Calculated properties

r2SCAN meta-GGA predicts that Au2In2Bi [P3m1] has a calculated VBM–CBM gap of 0.00 eV.
HSE06 hybrid DFT gives BaPbIn4O8 [Pm] a calculated VBM–CBM gap of 3.37 eV.
DFT (PBEsol) predicts that BiGaHf₂Pt₂ [P-4m2, #115] has an elastic constant C13 of 115.0 GPa, an elastic constant C33 of 214.9 GPa, an elastic constant C44 of 65.75 GPa, a ν_VRH of 0.323, a longitudinal sound velocity vl (polycrystalline) of 4.055 km s⁻¹ and a shear sound speed (polycrystalline) of 2.075 km s⁻¹.
MACE-MPA-0 (machine-learned potential) gives Mg₂PdRuZn [Imm2, #44] (remark: doubtful: it relaxed to a cell whose proportions differ from the given one's by over 8%) a G_Hill of 25.45 GPa, a Young's modulus E in the Hill approximation of 68.77 GPa, a ν_VRH of 0.351, a longitudinal sound velocity vl (polycrystalline) of 4.266 km s⁻¹, a shear sound speed (polycrystalline) of 2.043 km s⁻¹ and a Debye temperature derived from elastic moduli of 263.4 K.
r2SCAN meta-GGA gives C₅MoSi₂Ti₂ [P3m1, #156] (P3m1 order with 25% unlike pairs) a N(E) within ~0.4 eV of EF of 0.304 states/eV per atom.
BLYP gives In₃La₃RhSn₂ [P-62m, #189] a N(E) within ~0.2 eV of EF of 0.475 states/eV per atom.
r²SCAN+D3(BJ) predicts that Se₄TeZr [C2/m, #12] (+3% biaxial strain in the (100) plane) has an energy difference ΔE with respect to the unstrained lattice of 16.80 meV/atom and a direction-averaged in-plane stress σip (positive for tension) of 3.247 GPa.
PET-OMat-S (machine-learned potential) gives CaCu₄MgP₄Sr₂ [C2/m, #12] an atomic volume of 18.9 A^3/atom.
SevenNet-l3i5 (machine-learned potential) predicts that Sr3IrC3P2N [Pm] has an atomic volume of 22.8 A^3/atom.
DFT-LDA predicts that hexagonal close-packed Ar has a reciprocal of the direction-averaged inverse hole effective mass of 2.009 m_e.
r2SCAN meta-GGA predicts that MoPSb [Cmc2₁, #36] (-1.6% biaxial strain in the (100) plane) has a length of lattice vector a of 3.312 Å, a lattice parameter b of 11.85 Å, a c-axis lattice parameter of 5.377 Å, a mass density of 7.827 g/cm³, an avg. NN distance rNN of 2.494 Å and a shortest bond length from Sb to its first coordination sphere of 2.496 Å.
PET-OMat-S (machine-learned potential) predicts that As₃Hf₈Ir₄P [Cm, #8] has an E_form of -0.95 eV atom⁻¹.
mBEEF gives IrPTe [P2₁/c, #14] an atomic volume of 18.6 A^3/atom.
rSCAN predicts that Al₄GaN₂P₄Sb [Cm, #8] has a calculated lowest direct band-gap energy E_dir of 1.255 eV.
DFT (PBEsol) predicts that ordered Cs₀.₅K₂.₅P [P3m1, #156] has a mass density of 2.280 g/cm³, an avg. NN distance rNN of 3.317 Å, a length of lattice vector a of 5.656 Å, a c-axis lattice parameter of 10.26 Å and a mean distance d_avg of the 11 nearest atoms from the Cs site of 3.676 Å.
SevenNet-l3i5 (machine-learned potential) predicts that Co3Pt3NiSn [Amm2] has a G_Hill of 59.37 GPa, a Young's modulus E in the Hill approximation of 162.5 GPa, a ν_VRH of 0.368, a longitudinal sound velocity vl (polycrystalline) of 4.545 km s⁻¹, a shear sound speed (polycrystalline) of 2.075 km s⁻¹ and a Debye temperature derived from elastic moduli of 287.9 K.
PBEsol+D3 predicts that In2GaP2As [I4mm] has a N(E) within ~0.2 eV of EF of 0.526 states/eV per atom.
PET-OMat-S (machine-learned potential) predicts that La2SiO5 [C2/c] has an atomic volume of 16.7 A^3/atom.
MACE-MPA-0 (machine-learned potential) gives Ni₂O₄Ti [Fd-3m, #227] a G_Hill of 73.16 GPa, a Young's modulus E in the Hill approximation of 191.8 GPa, an elastic constant C11 of 262.8 GPa, an elastic constant C12 of 121.5 GPa, an elastic constant C44 of 74.86 GPa and a ν_VRH of 0.310.
PBEsol+DMFT gives ReS₂Se₂V [P-6m2, #187] (on the lattice of ZrVS2Se2) a max. long-lived d moment (PM state) of 0.823 Bohr magnetons, a largest equal-time local magnetic moment of any d shell of 1.964 Bohr magnetons and a quasi-particle mass in units of the bare band mass of 1.519.
DFT (PBEsol) predicts that AlCu₂Sr₂ [R-3m, #166] (-2.4% biaxial strain in the (0001) plane) has a N(E) within ~0.2 eV of EF of 0.649 states/eV per atom and a direction-averaged in-plane stress σip (positive for tension) of -3.096 GPa.
DFT (PBEsol) gives FeCo6Ni2 [Immm] (remark: doubtful: two programs disagree under PBEsol) an E_form of 0.02 eV atom⁻¹.
r2SCAN meta-GGA predicts that Fe₆PdPt [Fm-3m, #225] has an E_form of -0.08 eV atom⁻¹.
HSE06 hybrid DFT predicts that Mo₁₃V₃ [Amm2, #38] has a N(E) within ~0.4 eV of EF of 0.436 states/eV per atom.
r2SCAN meta-GGA predicts that As₂BaCdCs₂ [C2, #5] (remark: doubtful) has a reciprocal of the direction-averaged inverse hole effective mass of 2.637 m_e.
SevenNet-l3i5 (machine-learned potential) predicts that body-centered tetragonal NbO₂ [I4₁/a, #88] has an atomic volume of 12.2 A^3/atom. Experiment gives it a volume of 11.72 Å³/atom (diffraction).
HSE06 hybrid DFT gives ZrGa12 [Fm-3m] a N(E) within ~0.4 eV of EF of 0.348 states/eV per atom, a G_Hill of 13.86 GPa, a Young's modulus E in the Hill approximation of 38.54 GPa, an elastic constant C11 of 60.25 GPa, an elastic constant C12 of 57.65 GPa and an elastic constant C44 of 40.15 GPa.
r2SCAN meta-GGA predicts that NTa [P6₃mc, #186] has a N(E) within ~0.2 eV of EF of 0.187 states/eV per atom.
DFT-LDA gives Ge₄SSeSn₄Te₆ [P-1, #2] (remark: doubtful: it includes the strain energy of another functional's geometry) an E_form of -0.19 eV atom⁻¹.
DFT (PBEsol) predicts that Ba₆O₈Zr [Fm-3m, #225] (+4.5% shear strain between [110] and [001]) has a calculated lowest direct band-gap energy E_dir of 2.551 eV.
PET-MAD-S 1.6 (machine-learned potential) predicts that BaGeBr6 [Fm-3m] has an atomic volume of 44.7 A^3/atom.
r2SCAN meta-GGA gives Al₄CoCu [C2/m, #12] an E_form of -0.20 eV atom⁻¹.